First-principles data

Compound, Space group, Case, expt., Theory, Result
K2TaNbO6, P4/mmm, -, -, PBEsol, frequency of the lowest Γ-point optical mode (negative values denote imaginary frequencies) -166.9 cm⁻¹
GaTe, -, two-dimensional (2D) nanosheet, -, PBE, frequency of the lowest Γ-point optical mode (negative values denote imaginary frequencies) 42.15 cm⁻¹
Cs₂FCl, R3̄m, -, -, PBE, frequency of the lowest Γ-point optical mode (negative values denote imaginary frequencies) 42.26 cm⁻¹
Hf₂SiN₄, Imma, -, -, MACE-MPA-0 (machine-learned potential), frequency of the lowest Γ-point optical mode (negative values denote imaginary frequencies) 68.95 cm⁻¹
KBiO₂, R3̄m, under 15 GPa pressure, -, PBE, frequency of the lowest Γ-point optical mode (negative values denote imaginary frequencies) 75.64 cm⁻¹
GaAlN₂, P3m1, +1.6% (0001) biaxial strain, "Al0.5Ga0.5N (alloy, P63mc): electronic permittivity 4.4 (film, in the basal plane, infrared ellipsometry)", PBEsol, frequency of the lowest Γ-point optical mode (negative values denote imaginary frequencies) 120.4 cm⁻¹; ε∞ (isotropic average) 5.212; direction-averaged n(0) 2.283; birefringence (ne − no) 0.022
SnGe₃, Cmcm, -, -, PBE, frequency of the lowest Γ-point optical mode (negative values denote imaginary frequencies) 44.47 cm⁻¹
Be₂Zn₂SeSTe₂, P3m1, -, -, PET-OMat-S (machine-learned potential), frequency of the lowest Γ-point optical mode (negative values denote imaginary frequencies) 37.44 cm⁻¹
W2MoSe9, Cmmm, -, -, WC, frequency of the lowest Γ-point optical mode (negative values denote imaginary frequencies) -97.21 cm⁻¹
HfZrO₄, P4̄m2, +0.75% (001) biaxial strain, -, LDA, frequency of the lowest Γ-point optical mode (negative values denote imaginary frequencies) 105.7 cm⁻¹
B32 LiIn, -, -, -, WC, frequency of the lowest Γ-point optical mode (negative values denote imaginary frequencies) 131.2 cm⁻¹
rutile SnO₂, -, "[100], [001] shear strain component = +2.4%", -, PET-MAD-S 1.6 (machine-learned potential), frequency of the lowest Γ-point optical mode (negative values denote imaginary frequencies) 115.5 cm⁻¹
trigonal Se, P3₁21, -, -, PBE, frequency of the lowest Γ-point optical mode (negative values denote imaginary frequencies) 91.37 cm⁻¹
BaCaZr₂O₆, Pm, -, -, SevenNet-l3i5 (machine-learned potential), frequency of the lowest Γ-point optical mode (negative values denote imaginary frequencies) 63.17 cm⁻¹
Fe₆PtAu, P4/mmm, -, -, EAM (force field), frequency of the lowest Γ-point optical mode (negative values denote imaginary frequencies) 84.10 cm⁻¹
Hg3Zn3Ga2, Amm2, -, -, MACE-MPA-0 (machine-learned potential), frequency of the lowest Γ-point optical mode (negative values denote imaginary frequencies) -29.47 cm⁻¹